Calculated properties

| compound | symmetry | system | functional | remark | result | experiment |
|---|---|---|---|---|---|---|
| Ba4BiI5 | Immm | +2.25% [010]/[001] shear strain | r2SCAN meta-GGA | - | hole effective mass (harmonic mean over directions) 0.669 m0; strain energy Es 0.271 meV per atom; shear component of the stress tensor 0.078 GPa | - |
| SrPtCl6 | R-3m | - | optB88-vdW | doubtful | hole effective mass (harmonic mean over directions) 2.966 m0 | - |
| BeMnS2 | I-42d | - | HSE06 hybrid DFT | - | calculated lowest direct band-gap energy E_dir 3.886 eV; hole effective mass (harmonic mean over directions) 0.742 m0; maximum spin magnetic moment on a single atom 4.405 Bohr magnetons; median of the energy distribution of optical transitions 8.472 eV | - |
| face-centered cubic Ar | - | - | DD-r²SCANH | - | calculated bandgap 14.49 eV | band gap 14.15 eV |
| NaBaTiBiO6 | F-43m | +0.5% (001) biaxial strain | HSE06 hybrid DFT | - | crystal density 6.456 g/cm³; average nearest-neighbor distance 2.150 Å; d_min(Ba–first shell) 2.854 Å; longest Ba–neighbour distance in the first coordination sphere 2.866 Å; lattice strain Δd/d0 of the (001) planes -0.281 % | - |
| Pb2CdSnTe4 | F222 | - | BEEF-vdW | doubtful: it includes the strain energy of another functional's geometry | total-energy difference E − E(ordered I4/mmm) -6.374 meV per atom | - |
| SrMg2Sb2O8 | P-3 | - | DSH | - | calculated bandgap 6.34 eV | - |
| delafossite CuInO2 | R-3m | +3% [1-100]/[11-20] shear strain | HISS | - | conduction-band effective mass 0.48 m0 | - |
| MgIn2 | I4/mmm | uniaxial strain ∥ [110]: +4.5%, transverse dimensions constant | MACE-MPA-0 (machine-learned potential) | - | strain energy Es 5.839 meV per atom; uniaxial stress σ (positive in tension) 1.545 GPa | - |
| In2Al5Sb6As | R3m | -1.5% biaxial strain in the (0001) plane | HSE06 hybrid DFT | - | lattice strain Δd/d0 of the (0001) planes 0.811 % | - |
| HfZrS3 | C2/m | +1.6% [100] uniaxial strain | PET-MAD-S 1.6 (machine-learned potential) | - | strain energy Es 1.948 meV per atom; uniaxial stress σ (positive in tension) 1.937 GPa | - |
| MgVI4 | C2/m | uud state | HSE06+D3(BJ) | - | net magnetization 0.17 Bohr magnetons per atom | - |
| Ba3SrRh2O9 | P-3m1 | at a pressure of 3 GPa | CHGNet 0.3.0 (machine-learned potential) | - | cell volume per atom 15.9 Å^3/atom | - |
| In2Ti2O7 | C2/m | - | DFT (PBEsol) | without LO-TO splitting | highest Γ-point phonon frequency 865 cm⁻¹ | - |
| monoclinic AlNbO4 | C2/m | -0.75% [010] uniaxial strain | DD-PBE0 | - | calculated lowest direct band-gap energy E_dir 6.340 eV | - |
| Mn3Pt | Pm-3n | ferromagnetic alignment | DFT (PBEsol) | - | calculated bandgap 0.00 eV | Mn3Pt (cubic L1_2, Pm-3m): band gap 0 eV (metallic, no gap) |